erlichmanite (osmium disulfide) by PBE+rVV10L => calculated gap between the highest occupied and lowest unoccupied levels 0.000 eV
B32 NaIn by PBE => unit-cell parameter a 7.461 Å, calculated density 4.407 g cm⁻³, average nearest-neighbour interatomic distance 3.231 Å, shortest interatomic distance d_min 3.231 Å; vs observed: a = 7.3 Å (NaTl type), density 4.7 g/cm³ (B32)
W2TiMoSi8 (P-1) by PBE => calculated density 7.400 g cm⁻³, average nearest-neighbour interatomic distance 2.623 Å, unit-cell parameter a 4.575 Å, unit-cell edge length b 6.456 Å, c 6.472 Å, mean bond length at the Mo site for 10-fold coordination 2.637 Å
anti-NiAs-type rhodium monoboride, (10-10) surface, 11.6-Å-thick slab by r2SCAN => vacuum work function 4.39 eV
ZrSn2SeS5, 2D sheet by PBE (remark: doubtful) => IP 6.35 eV
FeCo2Sn3 (Pmma, orthorhombic) by PBE => density of states within about 0.4 eV of the Fermi energy 0.903 states/eV per atom, DOS spin polarization near EF -25.79 %, max. atomic spin moment ms 1.731 μ_B
Ta2NbC3 (I4/mmm, tetragonal), neutral carbon self-interstitial, supercell size: 30 atoms, reference: pure elements by revPBE (remark: doubtful: it includes the strain energy of another functional's geometry) => ΔEf 5.47 eV
ordered Ga0.5Al0.5Sb (Cm, monoclinic) by PET-MAD-S 1.6 (machine-learned potential) (remark: without LO-TO splitting) => maximum zone-center phonon frequency (no LO-TO splitting) 315 1/cm
HfZr2N3 (P-3m1, trigonal), neutral antisite zirconium on the hafnium sublattice, supercell of 24 atoms by PBEsol => mean radial displacement of the defect's first coordination shell (positive outward) 0.034 Å, largest host-atom relaxation distance 0.034 Å
CoAl4 (R-3m) by MEAM (force field) => cell volume per atom 15.0 Å³/atom
CaMgHf2P4 (P4/mmm), neutral Ca-on-Mg antisite, 64-atom cell, from the pure elements by r2SCAN => ΔEf -1.19 eV
SrPbTi2O6 (Fm-3m) by r2SCAN (remark: doubtful) => harmonic mean of the directional hole effective masses 1.392 m_e
niobium diselenide (P63/mmc, hexagonal), 2D sheet, number of layers: 2 by PBE => vacuum work function 5.56 eV; vs observed: NbSe2 (P63/mmc): work function 5.9 eV
SrGaAl2Si (P-3m1, trigonal) by r2SCAN+SOC => density of states within about 0.4 eV of the Fermi energy 0.295 states/eV per atom
MgSn3O4 (I4mm, tetragonal), 2D sheet, 1-layer by PBEsol+D3 => formation energy from the elements -1.47 eV atom⁻¹
InGa3As2Sb2 (P3m1, trigonal), (11-20) surface, 10.7-Å-thick slab by r2SCAN+D3(BJ) => calculated minimum direct band gap 0.890 eV
InGa3Te2S2 (P3m1, trigonal), neutral gallium vacancy (site 2 of 3), supercell of 32 atoms by r2SCAN+D3(BJ) (remark: doubtful: the moment doesn't fit the electron count, so bands are partly filled on this k-mesh) => total spin moment per cell 0.583 μ_B, max. atomic spin moment ms 0.056 μ_B
TaNbCN (P3m1), Se substituting for N, 25% Se by LDA (remark: doubtful: the average over energy may be far from the value at the Fermi level itself, and can even change the other way) => density of states within about 0.4 eV of the Fermi energy 0.458 states/eV per atom
rock-salt titanium nitride by PBEsol => density of states within about 0.4 eV of the Fermi energy 0.405 states/eV per atom
ordered W0.75Mo0.25B2 (P3m1, trigonal), zirconium substitutional on tungsten (site 2 of 3), doped with 16.7% zirconium by PBEsol => unit-cell parameter a 3.013 Å, c 14.12 Å, avg. dopant–NN distance (10 neighbors) 2.500 Å, ΔV_atom/V_atom 2.186 %
GeSi4C (P3m1, trigonal) by PET-OMat-S (machine-learned potential) => formation energy from the elements 0.29 eV atom⁻¹
PbSi2Ge3 (Imm2), (010) surface, 12.2 Å film by PBEsol => vacuum work function 4.73 eV
BaSi2 (P6/mmm), (11-20) surface, 10.2 Å film by PBE => vacuum work function 3.07 eV
NiCuAl5 (R3m, rhombohedral), neutral antisite nickel on the copper sublattice, supercell size: 28 atoms, reference: pure elements by PBEsol => ΔEf -0.58 eV